Simulation summary

Crystal	Space group	System	Functional	Volume per atom [Å^3/atom]	lab value
chromium diboride	R-3m	spin polarisation off	r²SCAN	7.7	CrB2 (P6/mmm): volume 7.82 Å³/atom (diffraction)
LiBaTeF	P4/nmm	-	HSE06	24.7	-
La2Ni5B4	C2/m	-	PBE	12.8	volume 12.73 Å³/atom (diffraction)
barium orthotitanate	Fddd	-	r²SCAN	18.9	Ba2TiO4 (P21/c): volume 17.61 Å³/atom (diffraction)
Na3LiCo2O6	P1	-	r²SCAN	13.1	-
RbSb2O3Br	Fmm2	-	r²SCAN	25.2	-
Ca3YMg4	Im-3m	no spin	PBE	30.0	-
RbLiMg2F6	P-31m	-	r²SCAN	15.0	-
FeThO3F2	C2/c	-	r²SCAN	14.4	-
Yb2ZrS4	I4/mmm	-	r²SCAN	22.5	-
Na2LiFe2O5	P1	-	r²SCAN	12.0	-
Rb3Co4O8	P-4	-	r2SCAN+U	17.4	-